Q: What does HSE03 give for the (1 1 0) facet of rock-salt PbTe (9.1 Å film)?
A: The ionization energy is 4.93 eV.
Experimentally, PbTe (Fm-3m) has an ionisation energy of 5 eV (sum of gap and electron affinity).

Task: estimate the DFT (PBEsol) result for the (11-20) surface of Ta2C (R-3m) (6.2 Å film).
Answer: density of states within about 0.2 eV of the Fermi level 0.892 states/eV per atom

Task: estimate the DFT (PBE) result for the (1 0 1) facet of NiIn2 intermetallic (I4/mcm) (6.3 Å film).
Answer: work function 4.19 eV

Q: What does DFT (PBE) give for the (0 0 1) facet of ordered CoGe0.5Si0.5 (P21) (4.6 Å film)?
A: The surface energy is 1.77 J/m2.

Q: What does PET-MAD-S 1.6 (machine-learned potential) give for Pt4S2SbSe5 (P3m1) (far pair) (remark: doubtful: it includes the strain energy of another functional's geometry)?
A: The interaction energy of the pair (negative for attraction) is -0.245 eV.

Q: What does revPBE give for SnGe2SeTe2 (Cm)?
A: The theoretical widest gap near the Fermi level is 0.414 eV and the theoretical gap between filled and empty levels is 0.414 eV.

Q: What does DFT (PBEsol) give for the (10-10) facet of Au5CuSn6 intermetallic (P-3m1) (11.2 Å film)?
A: The surface energy is 0.77 J/m2.

Task: estimate the PBE+U+D3(BJ) result for the (1 0 0) facet of copper indium aluminum oxide (Cu3In2AlO6) (C2/m) (14.1 Å film).
Answer: electron affinity 5.56 eV

Task: estimate the DFT (LDA) result for substitutional P on the Se site in ordered Sn0.5Ge0.5S0.5Se0.5 (R3m) (14.3% P).
Answer: theoretical gap between filled and empty levels 0.000 eV

Q: What does DFT (PBE) give for neutral S on the P site in Nb4C2PS (P-6m2) (under +2.4% of biaxial strain in the (0001) plane, 32-atom cell, from the pure elements)?
A: The formation energy is -0.13 eV.

Q: What does MACE-MPA-0 (machine-learned potential) give for calcium cobalt nickel arsenide (CaCoNiAs2) (I-4m2)?
A: The elastic constant C44 is 29.27 GPa.

Task: estimate the r2SCAN+D4 result for a neutral missing Bi atom in rubidium bismuth telluride (RbBiTe2) (P63/mmc) (32-atom cell, from the pure elements) (remark: doubtful).
Answer: formation energy 4.07 eV

Task: estimate the PBE+D3 result for the (0 1 0) facet of In2AlAs2Sb (Imm2) (4.3 Å film).
Answer: ionization energy 4.60 eV

Task: estimate the DFT (r2SCAN) result for cesium cadmium lead bromide (Cs4CdPb3Br12) (Im-3m).
Answer: density 4.638 g/cm³, mean distance to the nearest neighbour 3.122 Å, lattice constant a 11.68 Å, mean distance from Pb to its 6 nearest neighbours 2.958 Å and mean distance from Cd to its 6 nearest neighbours 2.805 Å

Q: What does DFT (PBEsol) give for a (110) film of TaC (about 9 Å thick, with Nb for the outermost Ta)?
A: The density of states within about 0.2 eV of the Fermi level is 0.363 states/eV per atom.

Q: What does PBE+D3(BJ) give for a sheet of ordered Hf0.25Ti0.75NCl (Cmm2) (1 layer)?
A: The formation energy is -1.66 eV/atom.

Q: What does SCAN give for the (1 1 0) facet of half-Heusler YAuSn (F-43m) (9.4 Å film) (remark: doubtful: it includes the strain energy of another functional's geometry)?
A: The surface energy is 1.44 J/m2.

Task: estimate the DFT (PBE) result for a neutral Ga-on-P antisite in Ga2NP (R3m) (28-atom cell, from the pure elements).
Answer: formation energy 2.16 eV

Task: estimate the DFT (PBE) result for Te (Pm-3m).
Answer: Poisson's ratio (Hill average) 0.392, longitudinal speed of sound in a polycrystal 3.196 km/s, transverse speed of sound in a polycrystal 1.345 km/s and elastic Debye temperature 141.5 K
When Te (P3221) is measured, the transverse speed of sound is 1.41 km/s (polycrystal, 98% dense, ultrasonic pulse-echo). When Te (hexagonal, P3121) is measured, the Poisson's ratio is 0.33 and the longitudinal speed of sound is 2610 m/s (293 K). When Te (trigonal, P3121) is measured, the Debye temperature is 153 K.

Q: What does DFT (LDA) give for neutral Se on the Ge site (site 2 of 2) in ordered GeSb2Se0.5Te3.5 (P1) (28-atom cell, from the pure elements) (remark: doubtful: it includes the strain energy of another functional's geometry)?
A: The formation energy is 0.72 eV.

Task: estimate the PBE+D3(BJ) result for P substituting for Se (site 2 of 2) in Bi3TeSe2 (P-3m1) (25% P).
Answer: lattice constant a 4.181 Å, lattice constant c 23.31 Å, mean distance from the doped site to its 3 nearest neighbours 2.760 Å and change in volume per atom -3.333 %

Q: What does hybrid DFT (HSE06) give for a sheet of Bi2Sb2S3Te3?
A: The theoretical widest gap near the Fermi level is 1.158 eV and the theoretical gap between filled and empty levels is 1.158 eV.

Q: What does PET-MAD-S 1.6 (machine-learned potential) give for Cl substituting for S (next to 3 Sn) in TiSnS2Te2 (P3m1) (1 in 8) (remark: doubtful: it includes the strain energy of another functional's geometry)?
A: The substitution energy is -0.06 eV.

Q: What does DFT (PBEsol) give for H substituting for O (site 3 of 6) in Ta3NbO10 (Amm2) (1 in 20)?
A: The lattice constant a is 7.140 Å, the lattice constant b is 7.112 Å, the lattice constant c is 9.526 Å, the mean distance from the doped site to its 2 nearest neighbours is 1.940 Å and the change in volume per atom is 0.245 %.